{"compound": "Sn₂F₃Br", "space_group": "Cmcm, #63", "method": "r²SCAN", "calculated smallest direct gap [eV]": 3.128}
{"compound": "WZnSrO₅", "space_group": "C2/c, #15", "method": "GGA-PBEsol", "calculated smallest direct gap [eV]": 2.592}
{"compound": "CuSbS", "space_group": "Pnma, #62", "method": "HISS", "calculated smallest direct gap [eV]": 1.227, "hole mass (harmonic mean over directions) [m_e]": 0.324}
{"compound": "Cu₂BaO₄", "space_group": "I4₁/a, #88", "method": "r2SCAN0", "calculated smallest direct gap [eV]": 3.187}
{"compound": "BAl₂N₃", "space_group": "Cc, #9", "system": "(100) biaxial strain, ε = -1%", "method": "rev-vdW-DF2", "calculated smallest direct gap [eV]": 3.331}
{"compound": "InTlK₂O₄", "space_group": "P2/m, #10", "method": "evGW0@r2SCAN", "calculated smallest direct gap [eV]": 2.946}
{"compound": "SnPb₂CaTe₄", "space_group": "P2/m, #10", "system": "+2.4% uniaxial deformation along [001], cell otherwise fixed", "method": "HSE06", "calculated smallest direct gap [eV]": 0.967, "energy relative to the unstrained cell [meV/atom]": 4.246, "uniaxial stress, positive in tension [GPa]": 1.644}
{"compound": "Zn₃BeTe₄", "space_group": "P3m1, #156", "method": "r²SCAN", "calculated smallest direct gap [eV]": 2.089}
{"compound": "Ca₄BaTe₅", "space_group": "C2/m, #12", "method": "r²SCAN", "calculated smallest direct gap [eV]": 2.440}
{"compound": "V₂TiBaO₈", "space_group": "P3̄m1, #164", "method": "HSE06", "calculated smallest direct gap [eV]": 3.825}
{"compound": "SnSiO₄", "space_group": "Cmmm, #65", "system": "(001) biaxial strain, ε = -4.5%", "method": "DD-r2SCANH", "calculated smallest direct gap [eV]": 6.289}
{"compound": "SnGa₂ZnN₄", "space_group": "I4̄, #82", "method": "HISS", "calculated smallest direct gap [eV]": 2.726}
{"compound": "LuBaO₆I", "space_group": "P312, #149", "system": "under biaxial strain of +3% in the (0001) plane, other dimensions fixed", "method": "r²SCAN", "calculated smallest direct gap [eV]": 2.705}
{"compound": "Pt₃K₂Se₄", "space_group": "Fmmm, #69", "method": "HSE06", "calculated smallest direct gap [eV]": 2.020, "hole mass (harmonic mean over directions) [m_e]": 0.704}
{"compound": "IrCdNaH₆", "space_group": "F4̄3m, #216", "method": "RS-DDH", "calculated smallest direct gap [eV]": 5.637}
{"compound": "GaBPSb", "space_group": "I2₁2₁2₁, #24", "method": "HSE06", "calculated smallest direct gap [eV]": 0.769}
{"compound": "BiN2F5", "space_group": "Immm", "system": "+1.2% shear strain between [010] and [100]", "method": "GW (G0W0 from HSE06)", "calculated smallest direct gap [eV]": 7.148}
{"compound": "K₂CsBr₃", "space_group": "P3̄m1, #164", "method": "HSE06", "calculated smallest direct gap [eV]": 5.423}
{"compound": "greenockite (CdS)", "system": "(112̄0) biaxial strain, ε = +0.5%", "method": "B3PW91", "calculated smallest direct gap [eV]": 2.274, "experiment": "unstrained CdS (P63mc): band gap 2.4 eV (295 K)"}
{"compound": "Zr₂SrBaO₆", "space_group": "Imm2, #44", "system": "lattice parameters set to BaSrPb₂O₆ values", "method": "HSE06", "calculated smallest direct gap [eV]": 4.887}
{"compound": "AgBSe₂", "space_group": "Cc, #9", "system": "at 4 GPa", "method": "HSE06", "calculated smallest direct gap [eV]": 1.998}
{"compound": "Al₂ScCNO", "space_group": "R3̄m, #166", "system": "under uniaxial strain of +3% in the [112̄0] direction", "method": "HSE06", "calculated smallest direct gap [eV]": 1.967, "energy relative to the unstrained cell [meV/atom]": 10.16, "uniaxial stress, positive in tension [GPa]": 9.653}
{"compound": "GaCoRuTi", "space_group": "F4̄3m, #216", "method": "HSE06", "remark": "doubtful", "calculated smallest direct gap [eV]": 0.461}
{"compound": "HgZnSe2", "space_group": "Pmc21", "method": "DD-r2SCANH", "calculated smallest direct gap [eV]": 1.062}
{"compound": "Ag₂CaSeTe", "space_group": "P3m1, #156", "method": "HSE03", "calculated smallest direct gap [eV]": 1.059}
{"compound": "Sr3AsBi", "space_group": "Pmmn", "method": "HSE06", "calculated smallest direct gap [eV]": 1.199}
{"compound": "HfSn2Se6", "space_group": "R-3", "system": "at 2 GPa", "method": "MN15-L", "calculated smallest direct gap [eV]": 0.936}
{"compound": "K₄CsCl₅", "space_group": "Immm, #71", "system": "lattice parameters set to CsRb₄Cl₅ values", "method": "HSE06", "calculated smallest direct gap [eV]": 5.935}
{"compound": "CdMgRb₂As₂", "space_group": "P4̄m2, #115", "method": "GGA-PBEsol", "calculated smallest direct gap [eV]": 0.510}
{"compound": "SnRbAs", "space_group": "R3m, #160", "method": "MS2", "calculated smallest direct gap [eV]": 0.767}
{"compound": "2H-MoTe2", "space_group": "P63/mmc", "system": "+0.5% uniaxial strain along [11-20]", "method": "HSE06", "calculated smallest direct gap [eV]": 1.395, "experiment": "unstrained MoTe2 (P63/mmc): smallest direct gap 1.03 eV (room-temperature photoluminescence)"}
{"compound": "ZnAlAsS", "space_group": "R3m", "system": "-3.6% biaxial strain in the (0001) plane, other dimensions held", "method": "SCAN", "calculated smallest direct gap [eV]": 1.865}